Computed values

K₂Na₂H₄Se₃S in Cm, no. 8 | r2SCAN | effective mass of electrons: 0.36 m_e
stannite Cu₂HgSiTe₄, substitutional Ga on the Si site, 1 in 4 | AM05 | calculated E_gap (HOMO-LUMO): 0.000 eV
YTaO4 in P21 | PBEsol | K0: 166 GPa
ScIn₂GaN₄ (11-20) surface in R-3m, no. 166, 4.8 Å film | PBEsol | mean nearest-neighbour (NN) spacing: 2.134 Å | z_max − z_min of the slab's atomic positions: 3.313 Å | minimum atomic pair distance r_min: 2.037 Å
BaAlSiH (11-20) surface in P3m1, no. 156, 8.6 Å film | PBE (remark: doubtful: it includes the strain energy of another functional's geometry) | specific surface energy: 0.77 J/m2
GaGeTe (gallium germanium telluride) in R-3m, no. 166, 2D slab, 1 layer | HSE06 | electron affinity: 3.77 eV
Zr₈C₃N₅ in P1, no. 1, neutral C-site vacancy (site 3 of 3), 32-atom cell | PBEsol | mean radial shift ⟨Δr⟩ of the defect's first neighbours (negative if inward): 0.081 Å | largest host-atom relaxation distance: 0.100 Å
ordered Si₀.₅Ge₀.₂₅Sn₀.₂₅ in R3m, no. 160 | PBEsol (remark: doubtful: it includes the strain energy of another functional's geometry) | formation energy from the elements: 0.12 eV per atom
Ca₄PAsI₂ in C2/m, no. 12 | PBE | volume: 30.8 Å³/atom
HfSn₃O₈ in C2, no. 5 | MACE-MPA-0 (machine-learned potential) | volume: 25.2 Å³/atom
Lu₃ScOs₈ in P3m1, no. 156 | PBEsol | calculated Eg: 0.00 eV
In₃GaSe₂S₂ in P3m1, no. 156 | PBE+D3(BJ) | K0: 30 GPa
purple plague (AuAl2) in Fm-3m | LDA | volume: 17.7 Å³/atom; vs experiment: volume 18.00 Å³/atom (diffraction)
In3Ga2Sb5 in C2 | SevenNet-0+D3(BJ) (machine-learned potential) | formation energy from the elements: -0.05 eV per atom
ordered Sn₀.₂Si₀.₈C in R3m, no. 160, neutral Sn-site vacancy, 40-atom cell | r2SCAN (remark: doubtful: the moment doesn't fit the electron count, so bands are partly filled on this k-mesh) | calculated maximum gap around the Fermi energy: 0.697 eV | calculated E_gap (HOMO-LUMO): 0.000 eV
CrMoCN in P-6m2, (11-20) surface, 6.9 Å film | PET-OMat-S (machine-learned potential) | specific surface energy: 2.60 J/m2